tetragonal AgGaS2 by LAK (remark: without LO-TO splitting) → highest Γ-point phonon frequency 356 1/cm [experiment: highest zone-centre phonon = 368 cm⁻¹ (a transverse E mode)]